Calculated properties

Compound	Space group	System	lab value	Functional	Remark	Result
Ca4 Sc1 Te8 Y3	#166	substitutional zirconium on the yttrium site, sublattice concentration 1/6	-	r²SCAN	-	lattice constant a 8.692 Å; c-axis lattice parameter 21.85 Å; ⟨dNN⟩ (dopant site, 6-fold coordination) 3.055 Å; ΔV/V (per-atom volumes) -0.856 %
In1 Pt2 U2	#127	-	a = 7.654, c = 3.725 Å (tetragonal U3Si2-type, ceramic, diffraction)	PBEsol	not the ground state	lattice constant a 7.693 Å; c-axis lattice parameter 3.572 Å
Ir2 Nb3 Ru7	#115	-	-	r²SCAN	-	lattice constant a 3.874 Å; c-axis lattice parameter 11.65 Å
Ge5 Si3	#6	neutral silicon on the germanium site (site 5 of 5), in the germanium-rich limit, using a cell of 32 atoms	-	LDA	-	defect formation energy -0.1 eV
(001) Br4 Cl2 K2 Nb1 surface	#12	slab thickness = 11.8 Å	-	r²SCAN	-	nearest-neighbor distance averaged over all atoms 2.671 Å; film thickness t from the outermost nuclear positions 9.087 Å; separation of the closest pair of atoms 2.389 Å
Pt3 S8 Sn1	-	isolated sheet	-	PBEsol	-	ionisation energy 6.1 eV
(100) Cr1 K1 Na2 O4 surface	#121	slab thickness = 5.7 Å	-	PBEsol	-	WF 3.0 eV
S2 Sm1 Tl1	#166	-	a = 4.13, c = 22.25 Å (alpha-NaFeO2 type)	PBEsol	-	lattice constant a 4.085 Å; c-axis lattice parameter 21.55 Å; density ρ 6.700 g/cm3; nearest-neighbor distance averaged over all atoms 2.877 Å; separation of the closest pair of atoms 2.778 Å
La2 Sb1 Te3	#129	neutral vacant tellurium site (site 3 of 3), pure-element reservoirs, 24-atom supercell	-	SG4	doubtful	defect formation energy 3.0 eV
Ba1 Ni2 O6 Sr1	#187	-	-	r²SCAN	doubtful: the cell and its end members may not have kept one structure	BaNiO3–SrNiO3 mixing energy (P63/mmc endmembers as reference) 12.76 meV per atom
Nb2TaVGe4Sb4	I4mm	-	-	r²SCAN	-	volume per atom 19 Å³/atom
Ti2TaNb8	C2/m	(110) surface, 8.6 Å film	-	HISS	-	calculated band gap Eg 0.0 eV
Bi2 Sb4 Se1 Te8	-	neutral selenium on the antimony site (site 3 of 4) in a sheet, pure-element reservoirs, 30-atom supercell	-	PBEsol	-	defect formation energy 1.2 eV
Ge2 Hf1 Ni4 Si2 Zr2	#71	-	-	PBEsol	-	ΔHf -0.9 eV/atom
Ca2 Hf1 O6 Pb1	#14	-	-	MACE-MPA-0 (machine-learned potential)	-	volume per atom 14 Å³/atom
Cr1 Ga1 Ni14	#123	neutral vacant nickel site (site 1 of 5), pure-element reservoirs, 32-atom supercell	-	PBEsol	-	defect formation energy 1.4 eV